formula; symmetry; case; experimental value; method; remark; result
tetragonal Ca-Zn-Ga compound CaZn₂Ga₂; #129; -; -; AM05; -; calculated E_gap 0.00 eV
LaScAl2O6; I-42m; -; -; PBEsol; -; V/N 10.1 Å3/atom
cubic perovskite PbMoO3; Pm-3m; -; -; PBE; -; lowest Γ-point phonon frequency excluding acoustic modes (imaginary reported as negative) 65.57 cm⁻¹
hexagonal rhenium nickel phosphide (ReNiP); #189; -; -; PBE; -; calculated E_gap 0.00 eV
rhombohedral GeSi₇; #160; +1.6% (0001) biaxial strain, out-of-plane dimension fixed; -; GFN1-xTB (tight binding); -; conduction-band effective mass 0.32 m_e
orthorhombic chromium tantalate; #31; -; -; PBEsol; -; lowest Γ-point phonon frequency excluding acoustic modes (imaginary reported as negative) 45.30 cm⁻¹
orthorhombic LiAgB₂C₂; #44; -; -; SCAN; doubtful; mean density of states in a window of roughly ±0.4 eV centred on EF 0.058 states/eV per atom
monoclinic LaScSi₂O₇; #5; -; -; PBEsol; -; calculated E_gap 4.70 eV
brookite titanium dioxide; -; uniaxial strain ε = +1.5% along [010]; "TiO2 (Pbca): a = 5.145, b = 9.184, c = 5.447 Å (diffraction, on the paper's own axes); unstrained TiO2 (brookite, Pbca): density = 4.14 g/cm³ (specific gravity of mineral)"; PBE; -; "unit-cell edge length a 5.147 Å; cell parameter along the b axis 9.403 Å; unit-cell edge length c 5.481 Å; density 4.000 g/cm³; average nearest-neighbor distance ⟨dNN⟩ 1.890 Å; shortest O–neighbor distance in the first coordination shell 1.869 Å"
tetragonal tungsten molybdenum iridium oxide (WMoIrO₉); #99; at 6 gigapascals; -; PBE; doubtful: the average over energy may be far from the value at the Fermi level itself, and can even change the other way; mean density of states in a window of roughly ±0.4 eV centred on EF 0.276 states/eV per atom
Pb5SiC2; P3m1; +1.5% biaxial strain in the (0001) plane, other dimensions held; -; SevenNet-0 (machine-learned potential); -; "total energy per atom referenced to zero strain 2.666 meV atom⁻¹; mean in-plane stress σ∥ (positive = tensile) 1.169 GPa"
HfZrTiSe6; -; sheet, -1.2% biaxial strain in its plane; -; PBE; -; "total energy per atom referenced to zero strain 3.360 meV atom⁻¹; avg. in-plane σ2D (tension > 0) -0.936 N/m"
tetragonal scandium yttrium nitride (Sc₂YN₃); #139; (001)-plane biaxial strain: +1.6%; -; PBEsol; -; "mean density of states in a window of roughly ±0.2 eV centred on EF 0.023 states/eV per atom; total energy per atom referenced to zero strain 7.786 meV atom⁻¹; mean in-plane stress σ∥ (positive = tensile) 6.233 GPa"
orthorhombic Si₃Ge₂Sn; #44; -; -; B3PW91; -; calculated E_gap 1.17 eV
tetragonal Zr₂N₂O; #139; -; -; r2SCAN; -; V/N 17.8 Å3/atom
rhombohedral Ca-In-Cd-Pb compound Ca₃In₃CdPb; #166; -; -; PBEsol; -; mean density of states in a window of roughly ±0.2 eV centred on EF 0.578 states/eV per atom
cubic Lu-Sm-In compound LuSmIn₂; #225; -; -; LDA (VWN); not the ground state; calculated E_gap 0.00 eV
tetragonal Pd-Mg compound Pd₃Mg; #139; in the unit cell of Pd₃Tl; -; r2SCAN; -; "average nearest-neighbor distance ⟨dNN⟩ 2.824 Å; mean bond length between the Mg site and its 12 nearest neighbours 2.862 Å"
hexagonal Na₆CSe; #187; -; -; PET-MAD-S 1.6 (machine-learned potential); -; V/N 22.3 Å3/atom
Zr2Sn2S7Se; P3m1; at 0.5 GPa; -; PBE+D3(BJ); -; calculated E_gap 0.37 eV
tetragonal strontium titanium manganese oxide (Sr₂TiMnO₆); #123; -; -; PBEsol; not the ground state; "unit-cell edge length a 3.852 Å; unit-cell edge length c 7.642 Å; density 5.478 g/cm³; average nearest-neighbor distance ⟨dNN⟩ 2.058 Å; shortest Ti–neighbor distance in the first coordination shell 1.926 Å; maximum first-shell bond length around titanium 1.956 Å"
tetragonal cesium rubidium fluoride (Cs₂RbF₃); #139; (110)-plane biaxial strain: -1.2%; -; PBE; -; "unit-cell edge length a 4.242 Å; unit-cell edge length c 17.78 Å; density 4.239 g/cm³; average nearest-neighbor distance ⟨dNN⟩ 2.889 Å; shortest Rb–neighbor distance in the first coordination shell 2.843 Å; maximum first-shell bond length around rubidium 3.029 Å"
monoclinic Ge₄SSe₃; #6; in the unit cell of Sn₄SSe₃; GeS0.25Se0.75 (alloy, Pnma): band gap = 1.27 eV (nanostructure, diffuse reflectance); LDA; -; calculated E_gap 1.03 eV
tetragonal Ru-Ag compound RuAg; #123; in the unit cell of RuIr; -; SevenNet-0 (machine-learned potential); without LO-TO splitting; maximum zone-center phonon frequency (no LO-TO splitting) 313 cm⁻¹
tetragonal Fe-Co-Pt-Ni compound Fe₆Co₆PtNi; #99; (100)-plane biaxial strain: -0.5%; -; r2SCAN; -; calculated E_gap 0.00 eV
cubic zirconium platinum silicide (ZrPtSi); #216; in the unit cell of TiPtSi; -; r2SCAN; without LO-TO splitting; maximum zone-center phonon frequency (no LO-TO splitting) 327 cm⁻¹
tetragonal SrZrO₂S; #123; -; -; GW (G0W0@PBEsol); -; calculated lowest direct bandgap 3.692 eV
monoclinic titanium tungsten nitride (TiWN); #8; (001)-plane biaxial strain: -2.25%; -; r2SCAN; -; "mean density of states in a window of roughly ±0.2 eV centred on EF 0.327 states/eV per atom; total energy per atom referenced to zero strain 19.26 meV atom⁻¹; mean in-plane stress σ∥ (positive = tensile) -11.49 GPa"
monoclinic Cd₂ZnSSe₂; #8; (100)-plane biaxial strain: +1%; -; r2SCAN; -; "maximum first-shell bond length around sulfur 2.578 Å; out-of-plane strain ε⊥ for the (100) orientation -1.162 %"
orthorhombic In₅PAs₂Sb₂; #44; (001)-plane biaxial strain: -1.5%; -; PBE; -; V/N 31.1 Å3/atom
monoclinic TaNi₃GeSi₃; #6; -; -; MACE-MPA-0 (machine-learned potential); "doubtful: it relaxed to a cell whose proportions differ from the given one's by over 8%; without LO-TO splitting"; maximum zone-center phonon frequency (no LO-TO splitting) 365 cm⁻¹
tetragonal Mn-Ga-Al-Sn compound Mn₂GaAlSn₂; #99; -; -; MACE-MPA-0 (machine-learned potential); -; B0 66 GPa